DFT results

1. P2SrZn2 (space group P-3m1, no. 164): r²SCAN (remark: without LO-TO splitting) maximum zone-center phonon frequency (no LO-TO splitting) 303 1/cm; vs experimental value: P2SrZn2 (P-3m1): highest zone-centre phonon 313 cm⁻¹ (film, Raman)
2. Al2S2Se2Zn (space group C2, no. 5): r²SCAN (remark: without LO-TO splitting) maximum zone-center phonon frequency (no LO-TO splitting) 433 1/cm
3. CoGaCr4S8 (space group F-43m): r²SCAN (remark: without LO-TO splitting) maximum zone-center phonon frequency (no LO-TO splitting) 382 1/cm
4. Ca3GeS4 (space group Pmm2, no. 25): r²SCAN (remark: without LO-TO splitting) maximum zone-center phonon frequency (no LO-TO splitting) 282 1/cm
5. BaFe2La2O7 (space group I4/mmm, no. 139): r2SCAN+U (remark: without LO-TO splitting) maximum zone-center phonon frequency (no LO-TO splitting) 601 1/cm
6. B3H15NY (space group Cmc21, no. 36): r2SCAN+rVV10 (remark: has imaginary modes; without LO-TO splitting) maximum zone-center phonon frequency (no LO-TO splitting) 3529 1/cm
7. CaMgSnO4 (space group Imma): r²SCAN (remark: without LO-TO splitting) maximum zone-center phonon frequency (no LO-TO splitting) 658 1/cm
8. struvite-type TlMgAsO4·6H2O: r2SCAN+rVV10 (remark: has imaginary modes; without LO-TO splitting) maximum zone-center phonon frequency (no LO-TO splitting) 3528 1/cm
9. tetragonal BMo2 (space group I4/mcm, no. 140): r²SCAN (remark: has imaginary modes; without LO-TO splitting) maximum zone-center phonon frequency (no LO-TO splitting) 575 1/cm
10. Zr3CN2 (space group Immm): r²SCAN (remark: without LO-TO splitting) maximum zone-center phonon frequency (no LO-TO splitting) 574 1/cm
11. pyrochlore F3Fe: r2SCAN+U (remark: without LO-TO splitting) maximum zone-center phonon frequency (no LO-TO splitting) 599 1/cm
12. La2O7Zr2 (space group C2/m, no. 12): r²SCAN (remark: without LO-TO splitting) maximum zone-center phonon frequency (no LO-TO splitting) 776 1/cm
13. RbH2PO4·H2O (space group P21/c): r²SCAN (remark: without LO-TO splitting) maximum zone-center phonon frequency (no LO-TO splitting) 3692 1/cm
14. FePdSn2Ta2 (space group I-42d, no. 122): r²SCAN (remark: without LO-TO splitting) maximum zone-center phonon frequency (no LO-TO splitting) 283 1/cm
15. HNa2O5PZn (space group P21/c, no. 14): r²SCAN (remark: without LO-TO splitting) maximum zone-center phonon frequency (no LO-TO splitting) 3433 1/cm
16. ZrSnSe4 (space group Imm2): r2SCAN+rVV10 (remark: without LO-TO splitting) maximum zone-center phonon frequency (no LO-TO splitting) 292 1/cm